Task: estimate the WC result for ReO3-type WO3.
Answer: theoretical Eg^dir 1.651 eV
Measurements on WO3 (P21/c) find a smallest direct gap of 3.5 eV (direct optical gap, photoelectrochemical).

Q: What does HSE06 give for zinc-blende InP (space group F-43m) (+1% biaxial strain in the (001) plane)?
A: The theoretical Eg^dir is 0.919 eV.
Experimentally, unstrained InP (cubic (-43m), F-43m) has a band gap of 1.35 eV.

Q: What does HSE06@PBE give for Ga2Al2PAs3 (space group Cm)?
A: The theoretical Eg^dir is 1.608 eV.

Q: What does HSE06@PBE give for ordered Al0.75Ga0.25N (space group P3m1)?
A: The theoretical Eg^dir is 4.451 eV.
Experimentally, Al0.75Ga0.25N (alloy, wurtzite, P63mc) has a band gap of 5.25 eV (film, 300 K, deep-UV photoluminescence).

Task: estimate the HSE06@PBE result for In1 O3 P1 (space group R3m).
Answer: theoretical Eg^dir 2.162 eV

Q: What does PBE0@PBE give for Al2 La1 O6 Y1 (space group P4/mmm)?
A: The theoretical Eg^dir is 6.056 eV.

Task: estimate the WC result for As2 O6 Pb1 (space group P-31m) (at 5 GPa).
Answer: theoretical Eg^dir 2.671 eV

Task: estimate the PBE result for ordered Ga0.5Al0.5Sb (space group Pmc21) (shear strain of +1.8% between the [100] and [010] directions).
Answer: theoretical Eg^dir 0.305 eV

Q: What does HSE06@PBE give for Cd1 O3 Sn1 Zn1 (space group Pmm2)?
A: The theoretical Eg^dir is 1.519 eV.

Q: What does r2SCAN give for Na2As2SnS6 (space group P-3)?
A: The theoretical Eg^dir is 1.898 eV.

Task: estimate the PBE+D3 result for a sheet of In2SeS (+2.4% uniaxial strain along a shortest lattice vector).
Answer: theoretical Eg^dir 1.466 eV

Q: What does GLLB-SC give for Ge2SbScTe5 (space group P3m1) (+2% uniaxial strain along [1-100], other dimensions held)?
A: The theoretical Eg^dir is 0.744 eV.

Task: estimate the WC result for rutile GeO2 (space group P42/mnm).
Answer: theoretical Eg^dir 0.893 eV
Measurements on it find a band gap of 4.6 eV (rutile, single crystal, spectroscopic ellipsometry).

Task: estimate the LDA (VWN) result for S2 Se4 Sn3 (space group R3).
Answer: theoretical Eg^dir 0.743 eV

Task: estimate the HSE06 result for wurtzite AlSb (space group P63mc).
Answer: theoretical Eg^dir 1.578 eV
As measured, AlSb (F-43m) has a smallest direct gap of 2.2 eV.

Q: What does BLYP give for As1 F1 Sn2 (space group Pmn21)?
A: The theoretical Eg^dir is 0.884 eV.